Calculated properties

We ran DFT-PBE on LuV10Mn2 in Cmcm, No. 63 and found that its lattice parameter a is 8.981 Å, its cell length b is 9.992 Å and its cell length c is 8.354 Å.
We ran DFT-PBEsol on Si2GeSn in Cm, No. 8 (biaxially strained by -1% in the (001) plane) and found that its lattice parameter a is 20.96 Å, its cell length b is 4.009 Å, its cell length c is 6.724 Å, its crystal density is 4.364 g cm⁻³, its mean nearest-neighbour distance is 2.420 Å and its shortest Ge–neighbor distance in the first coordination shell is 2.362 Å.
In experiments on NaHSeO4 (P21/c), a = 5.295, b = 7.873 Å (diffraction structure determination, on the paper's own axes). We ran DFT-r2SCAN on NaHSeO4 in P21/c and found that its lattice parameter a is 5.255 Å, its cell length b is 7.908 Å, its cell length c is 9.277 Å, its crystal density is 3.095 g cm⁻³, its mean nearest-neighbour distance is 1.554 Å and its β angle of the conventional unit cell is 111.6 degrees.
We ran PBE+D3(BJ) on TaMoS4 in P-6m2, No. 187 and found that its lattice parameter a is 3.228 Å, its cell length c is 11.99 Å, its crystal density is 6.216 g cm⁻³ and its mean nearest-neighbour distance is 2.434 Å.
When TiWCr2C2 in P4mm (-1.5% uniaxial strain along [110]) is calculated with DFT-PBEsol, the lattice parameter a is 3.001 Å, the cell length c is 7.036 Å, the crystal density is 9.429 g cm⁻³, the mean nearest-neighbour distance is 1.987 Å, the shortest W–neighbor distance in the first coordination shell is 2.104 Å and the first-shell W bond distance (max.) is 2.140 Å.
When Ba2ZrSnO6 in P4/mmm, No. 123 (+1% strain applied along the [110] axis) is calculated with DFT-PBEsol, the lattice parameter a is 5.876 Å, the cell length c is 4.161 Å, the crystal density is 6.710 g cm⁻³, the mean nearest-neighbour distance is 2.243 Å, the shortest Zr–neighbor distance in the first coordination shell is 2.074 Å and the first-shell Zr bond distance (max.) is 2.096 Å.
In the lab, RuP2 (Pnnm) shows a = 5.117, b = 5.891, c = 2.871 Å (diffraction, on the paper's own axes). In the lab, unstrained RuP2 (loellingite, Pnnm) shows a density of 6.256 g/cm³ (298 K). We ran DFT-r2SCAN on marcasite-type ruthenium diphosphide in Pnnm, No. 58 (+2% strain applied along the [100] axis) and found that its lattice parameter a is 5.213 Å, its cell length b is 5.876 Å, its cell length c is 2.877 Å, its crystal density is 6.144 g cm⁻³, its mean nearest-neighbour distance is 2.288 Å and its shortest Ru–neighbor distance in the first coordination shell is 2.360 Å.
We ran DFT-PBE on CdZnSnO4 in Pmc2_1, No. 26 (at a pressure of 4 GPa) and found that its lattice parameter a is 3.160 Å, its cell length b is 5.362 Å, its cell length c is 9.961 Å, its crystal density is 7.093 g cm⁻³ and its mean nearest-neighbour distance is 2.083 Å.
We ran DFT-PBEsol on La2AlInGeSi in Imm2, No. 44 (+1.5% strain applied along the [100] axis) and found that its lattice parameter a is 4.371 Å, its cell length b is 4.375 Å, its cell length c is 14.98 Å, its crystal density is 6.031 g cm⁻³, its mean nearest-neighbour distance is 2.718 Å and its shortest Al–neighbor distance in the first coordination shell is 2.439 Å.
We ran DFT-PBEsol on MnFePdNi5 in Immm, No. 71 (biaxially strained by +2.4% in the (010) plane) and found that its lattice parameter a is 5.179 Å, its cell length b is 4.986 Å, its cell length c is 7.270 Å, its crystal density is 9.034 g cm⁻³, its mean nearest-neighbour distance is 2.493 Å and its shortest Ni–neighbor distance in the first coordination shell is 2.493 Å.
When AuCu5Sn6 in C2/m, No. 12 (+1% strain applied along the [100] axis) is calculated with DFT-PBEsol, the lattice parameter a is 21.83 Å, the cell length b is 4.126 Å, the cell length c is 5.092 Å, the crystal density is 8.885 g cm⁻³, the mean nearest-neighbour distance is 2.613 Å and the shortest Au–neighbor distance in the first coordination shell is 2.546 Å.
We ran PBE+D3(BJ) on HfSn3S2Se6 in P3m1, No. 156 (biaxially strained by -0.8% in the (0001) plane) and found that its lattice parameter a is 3.740 Å, its cell length c is 24.12 Å, its crystal density is 6.095 g cm⁻³, its mean nearest-neighbour distance is 2.660 Å, its shortest Sn–neighbor distance in the first coordination shell is 2.607 Å and its first-shell Sn bond distance (max.) is 2.704 Å.